At the r2SCAN level, a (100) slab of Y-Rh-Ga compound YRhGa (Pnma, #62) shows an E_vac − EF of 2.80 eV.
At the Meep, on r2SCAN level, neodymium copper antimonide (NdCuSb₂) (P4/nmm, #129) shows a WGP extinction ratio at 365 nm of 33.4 dB and a TM transmittance of the wire-grid polarizer at 365 nm of 66 %.
According to r2SCAN+U+rVV10, Ge₂Te₃ (P-31m, #162) has an atomic volume of 29.5 A^3/atom.
At the r2SCAN+rVV10 with the gap of HSE06, with independent particles level, Li₂MgSiSe₄ (I-42m, #121) shows a 193 nm k value of the film of 1.38 and a real part of the film's complex refractive index at 193 nm of 2.46.
At the r2SCAN+rVV10 level, a (30-1) slab of lanthanum scandium telluride (LaSc₃Te₆) (P2₁/m, #11) shows an ionization energy of 5.42 eV.
At the r2SCAN+D4 level, lithium bismuth sulfide (Li₅BiS₄) (P2/m, #10) shows a D_calc of 3.45 g/cm3 and a signed distance to the hull of all other phases (positive above) of 30 meV per atom.
At the Boltzmann equation in the hybrid HSE06 level, calcium vanadium oxide (Ca₂V₃O₈) (C2/m, #12) (remark: without scattering by spins, k-mesh untested) shows a maximum-to-minimum directional phonon thermal conductivity ratio at room temperature from HSE06 of 1.21, a smallest principal value of the lattice thermal conductivity tensor at room temperature (HSE06) of 4.72 W/m·K and a HSE06-BTE ⟨κl⟩ at room temperature of 5.12 W/m·K.
According to PBEsol, MnP-type VAs (Pnma) has a D_calc of 7.11 g/cm3, a signed distance to the hull of all other phases (positive above) of -7 meV per atom and a density of states at the Fermi level of 0.46 per eV per atom. In the lab, it shows a density of 6.28 g/cm³.
At the r2SCAN+rVV10 level, Sn₃Te₂Se (Pnma, #62) shows a net spin moment of 0.00 μB/atom.
According to r2SCAN, the Ba-Cd compound BaCd (Pm-3m, #221) has a lowest principal value of ρe-ph at room temperature from r2SCAN with any correction for spin-orbit interaction of 26.56 uOhm cm.
At the r2SCAN+rVV10 level, 3R graphite (carbon) shows an atomic volume of 8.7 A^3/atom. As measured, it has a volume of 8.74 Å³/atom (diffraction).
At the r2SCAN, from the Fermi surface level, Ag₄SbSe₅ (I4/m, #87) shows a mean plasma frequency of 3.71 eV.
According to r2SCAN+rVV10, NaInSe2 (R-3m) has a rigidity modulus of 29 GPa and a Young's modulus E of 71 GPa.
According to r2SCAN+U, SrAg₂MnV₂O₈ (C2/c, #15) (remark: the magnetic order is undecided) has a maximum local moment m_max of 4.16 μB, a magnetisation μ0M of 0.31 T and an energy advantage of parallel spin alignment over the best alternative arrangement of 0.0 meV per magnetic atom.
According to r2SCAN+U, spessartine (Mn₃Al₂Si₃O₁₂) has a rigidity modulus of 95 GPa and a Young's modulus E of 242 GPa. As measured, Mn3Al2Si3O12 (Ia-3d) has a shear modulus of 93.35 GPa (garnet, 298 K, Hill average from single-crystal constants, resonance).
At the HSEsol level, calcium titanium oxide (Ca₃Ti₂O₇) (Cmc2₁, #36) shows a computed bandgap of 4.07 eV. Measurements on it find a band gap of 3.94 eV (single crystal, 300 K, optical absorption).
At the phonons at Γ and the response to a field (r2SCAN+rVV10) level, Ta2Pd3Se8 (Pbam) (temperature: 600, carriers: electrons, doping: 19) shows a relative permittivity εr (static, AMSET input) of 14.9 and an effective polar phonon frequency in energy units of 15 meV.
At the r2SCAN level, CuAlGeSe4 (I-4) shows a formation enthalpy of -0.57 eV atom⁻¹.
According to r2SCAN+rVV10, a (201) slab of bismuth nickel selenide (BiNiSe) (P2₁3, #198) (no spin) has a specific surface energy of 0.75 J/m^2.
According to Boltzmann equation in r2SCAN+rVV10, scandium indium telluride (ScInTe₂) (R-3m, #166) (remark: without scattering by electrons) has a κL anisotropy (max/min) at room temperature from the r²SCAN phonon BTE of 1.49, a lowest principal lattice thermal conductivity at room temperature from the phonon Boltzmann equation with r2SCAN force constants of 1.07 W/m·K and an average κ_lat (r2SCAN+vdW, 300 K) of 1.41 W/m·K.
At the r2SCAN level, Zr3TlC (Pm-3m) (no spin) shows a rigidity modulus of 72.7 GPa and a Young's modulus E of 186 GPa.
At the r2SCAN, harmonic level, CuHgTeI (Pna2₁, #33) (element: Cu) shows a single-axis r.m.s. atomic displacement √⟨u²⟩ of Cu at T = 298 K (r2SCAN meta-GGA) of 0.1654 angstrom.
According to r2SCAN, a (110) slab of scandium zinc carbide (Sc₃ZnC) (Imma, #74) (remark: perhaps lowered by a distortion) has a specific surface energy of 1.57 J/m^2.
According to HSE06, Sc4Ge3 (I-43d) has a D_calc of 4.69 g/cm3 and a signed distance to the hull of all other phases (positive above) of -4 meV per atom.